First-principles data

formula, space group, functional, result, experiment
Fr2TlBr5, P4/mmm, r2SCAN meta-GGA, E_f -1.34 eV per atom, -
SnVF8, C2/m, HSE06 hybrid DFT, theoretical band gap 4.12 eV, -
Cs3Mo2I9, R3m, r²SCAN+rVV10, atomic volume 40.6 Å³/atom, Cs3Mo2I9 (P63/mmc): volume = 40.18 Å³/atom (diffraction)
Sc2Sb3Te3I9, P31m, r²SCAN+rVV10, magnetic moment 0.00 μB per atom, -